Computed values

When scheelite-type YVO4 (+2% uniaxial strain parallel to [001]) is calculated with GLLB-SC, the calculated bandgap energy is 4.6 eV. Experimentally, unstrained YVO4 (I41/amd) has a band gap of 3.78 eV (optical absorption). We ran DFT (r2SCAN) on Mg3SSe2 in Immm and found that its heat of formation is -1.5 eV atom⁻¹.